Task: estimate the r²SCAN result for a P atom occupying an O lattice site (site 2 of 2) in HfO3Sr in Pnma, #62 (8.33% P-doped).
Answer: theoretical largest spacing between adjacent energy levels near the Fermi level 3.016 eV and theoretical energy separation between the highest filled and lowest empty states 0.000 eV
In the lab, HfO3Sr (Pnma) shows a band gap of 6.1 eV (film, spectroscopic ellipsometry).

Q: What does LDA give for neutral Ge on the Si site (site 1 of 7) in GeSi7 in Pm, #6 (32-atom host supercell)?
A: The theoretical largest spacing between adjacent energy levels near the Fermi level is 0.284 eV and the theoretical energy separation between the highest filled and lowest empty states is 0.284 eV.

Task: estimate the HSE result for a neutral Li interstitial in MgMnO3 in R-3 (40-atom cell) (remark: doubtful: the run may have ended in a false, metastable or unconverged electronic or spin state).
Answer: theoretical largest spacing between adjacent energy levels near the Fermi level 1.391 eV, theoretical energy separation between the highest filled and lowest empty states 1.022 eV and highest spin magnetic moment among all atomic sites 2.970 μB

Task: estimate the r²SCAN result for SiGe in P-3m1.
Answer: theoretical largest spacing between adjacent energy levels near the Fermi level 0.771 eV and theoretical energy separation between the highest filled and lowest empty states 0.771 eV
In experiments on Si0.5Ge0.5 (alloy, amorphous), the optical gap is 1.45 eV (film, hydrogenated a-Si,Ge:H, about 50 at.% Ge, glow discharge, Tauc plot).

Q: What does HSE give for AsIn in P3m1, #156?
A: The theoretical largest spacing between adjacent energy levels near the Fermi level is 0.604 eV and the theoretical energy separation between the highest filled and lowest empty states is 0.604 eV.
Experiment gives AsIn (zinc blende, F-43m) a band gap of 0.42 eV.

Task: estimate the GGA-PBEsol result for N8SiTi5 in I-4, #82.
Answer: theoretical largest spacing between adjacent energy levels near the Fermi level 1.009 eV and theoretical energy separation between the highest filled and lowest empty states 1.009 eV

Task: estimate the GGA-PBEsol result for a Sb atom occupying a Te lattice site in chalcopyrite CuGaTe2 (site fraction 1/16).
Answer: theoretical largest spacing between adjacent energy levels near the Fermi level 0.304 eV and theoretical energy separation between the highest filled and lowest empty states 0.000 eV
Measurements on undoped CuGaTe2 (I-42d) find a band gap of 1.2 eV.

Task: estimate the PBE+D3(BJ) result for a neutral S-on-Se antisite (site 5 of 5) in WMo3S3Se5 in P3m1 (36-atom cell).
Answer: theoretical largest spacing between adjacent energy levels near the Fermi level 0.422 eV and theoretical energy separation between the highest filled and lowest empty states 0.422 eV